r2SCAN run on TlOCN (space group Ima2, orthorhombic) finished: V/N = 17.7 Å^3/atom
HSE06+D3 run on VMoO5 (vanadyl molybdate) (space group P4/n, tetragonal) finished: V/N = 12.8 Å^3/atom; vs measured: volume = 13.30 Å³/atom (diffraction)
r2SCAN+rVV10 run on Cs2O (cesium monoxide) (space group Fm-3m, cubic) finished: V/N = 30.0 Å^3/atom; vs measured: Cs2O (R-3m): volume = 33.10 Å³/atom (diffraction)
r2SCAN+U run on NiAlO2(OH) (space group Cmc21, orthorhombic) finished: V/N = 8.4 Å^3/atom